DFT results

We ran GGA-PBEsol on cubic Cs2GeCl6 [Fm-3m, #225] and found that its bulk modulus is 12 GPa. We ran PET-OMAD-S (machine-learned potential) on tetragonal In4P3Bi [I-42m, #121] and found that its bulk modulus is 53 GPa. We ran GGA-PBEsol on NbMo2 [P-3m1] and found that its bulk modulus is 247 GPa. When HfOs [Pm-3m] is calculated with AM05, the bulk modulus is 245 GPa. We ran GGA-PBEsol on hexagonal SiC [P-6m2, #187] and found that its bulk modulus is 200 GPa. When SiC (3C, F-43m) is measured, the bulk modulus is 227 GPa (Raman). We ran r²SCAN on AuCuAl2 [P3m1] and found that its bulk modulus is 119 GPa. When perovskite KZnF3 is calculated with DFT-LDA, the bulk modulus is 97 GPa. When KZnF3 (Pm-3m) is measured, the bulk modulus is 77.6 GPa (from measured elastic constants). We ran GGA-PBEsol on tetragonal TiRuAl [I4mm, #107] and found that its bulk modulus is 175 GPa. We ran DFT-LDA on antifluorite K2Se [Fm-3m] and found that its bulk modulus is 21 GPa. We ran DFT-LDA on rock-salt NaBr [Fm-3m] and found that its bulk modulus is 27 GPa. Experimentally, it has a bulk modulus of 19.9 GPa (298 K). We ran GGA-PBEsol on tetragonal TiTaWAl5 [P4/mmm, #123] and found that its bulk modulus is 141 GPa. We ran DFT-LDA on YPb3S4 [Pm-3m] and found that its bulk modulus is 71 GPa.